At the HSEsol level, tetragonal AgCl3Rb (space group No. 139) shows a volume of 26 Å³ per atom. At the DFT-r2SCAN level, orthorhombic P2Th (space group No. 62) shows a volume of 21 Å³ per atom. According to r2SCAN+rVV10, Li2Pt(OH)6 (space group P-3) has a volume of 7 Å³ per atom. At the r2SCAN+U level, monoclinic F6FeLiMn (space group No. 4) shows a volume of 12 Å³ per atom. In experiments on LiInS2 (Pna21), the volume is 22.43 Å³/atom (diffraction). At the DFT-r2SCAN level, monoclinic lithium indium sulfide (space group No. 6) shows a volume of 23 Å³ per atom. When CrN (Fm-3m) is measured, the volume is 8.92 Å³/atom (diffraction). At the DFT-PBE level, orthorhombic CrN (space group Pmmn) shows a volume of 9 Å³ per atom. In experiments on MnCrO4 (Cmcm), the volume is 12.84 Å³/atom (298 K, diffraction). At the r2SCAN+rVV10 level, monoclinic manganese chromate (space group No. 14) shows a volume of 9 Å³ per atom. At the r2SCAN+rVV10 level, orthorhombic MnO2Rb (space group No. 63) shows a volume of 19 Å³ per atom. At the r2SCAN+rVV10 level, KLaTc2O6 (space group Pmma) shows a volume of 12 Å³ per atom. According to DFT-r2SCAN, CoFeVO4 (space group Cm) has a volume of 10 Å³ per atom. At the DFT-r2SCAN level, trigonal AsCs2H6Ru (space group No. 164) shows a volume of 18 Å³ per atom. At the DFT-r2SCAN level, monoclinic rhenium oxytrichloride (space group No. 10) shows a volume of 22 Å³ per atom. As measured, CaCrF5 (C2/c) has a volume of 14.11 Å³/atom (diffraction). According to r2SCAN+U+rVV10, monoclinic CaCrF5 (space group No. 15) has a volume of 14 Å³ per atom. According to DFT-r2SCAN, tetragonal BeC2CaO6 (space group No. 81) has a volume of 14 Å³ per atom. According to DFT-PBE, hexagonal SiSrZn (space group No. 194) has a volume of 24 Å³ per atom. At the DFT-PBEsol level, monoclinic AsBaCsP6 (space group No. 11) shows a volume of 31 Å³ per atom. According to DFT-r2SCAN, BaSrHf2O6 (space group Imm2) has a volume of 14 Å³ per atom. According to r2SCAN+rVV10, Rb2NaSbCl6 (space group Fm-3m) has a volume of 30 Å³ per atom. According to DFT-HSE06, cubic F6KMg2Rb (space group No. 225) has a volume of 13 Å³ per atom. At the r2SCAN+rVV10 level, rhombohedral Ba10Br4IN5 (space group No. 166) shows a volume of 29 Å³ per atom. At the DFT-r2SCAN level, hexagonal CoRb3S3 (space group No. 176) shows a volume of 36 Å³ per atom. According to r2SCAN+rVV10, TlAg2AuS2 (space group C2/m) has a volume of 23 Å³ per atom. Experiment gives CrGeTe3 (R-3) a volume of 27.36 Å³/atom (270 K, diffraction). According to r2SCAN+rVV10, rhombohedral CGT (space group No. 148) has a volume of 28 Å³ per atom. Experiment gives CrF2 (P21/c) a volume of 12.96 Å³/atom (diffraction). According to r2SCAN+U, orthorhombic chromium difluoride (space group No. 61) has a volume of 12 Å³ per atom. According to DFT-r2SCAN, tetragonal Ni5Sb5V4 (space group No. 82) has a volume of 18 Å³ per atom. In the lab, CaC2 (P-1) shows a volume of 16.32 Å³/atom (diffraction). According to DFT-r2SCAN, CaC2 (space group C2/m) has a volume of 16 Å³ per atom. As measured, TaTe2 (C2/m) has a volume of 26.32 Å³/atom (diffraction). According to rev-vdW-DF2, rhombohedral tantalum ditelluride (space group No. 160) has a volume of 27 Å³ per atom. At the r2SCAN+U+rVV10 level, monoclinic tungsten oxytribromide (space group No. 12) shows a volume of 25 Å³ per atom. According to r2SCAN+U, cubic Cl6Cs2La (space group No. 225) has a volume of 35 Å³ per atom. At the DFT-r2SCAN level, rhombohedral B3Li (space group No. 166) shows a volume of 9 Å³ per atom. At the DFT-r2SCAN level, hexagonal CsSe2Sm (space group No. 194) shows a volume of 34 Å³ per atom. According to DFT-r2SCAN, monoclinic rhodium vanadate (space group No. 14) has a volume of 10 Å³ per atom.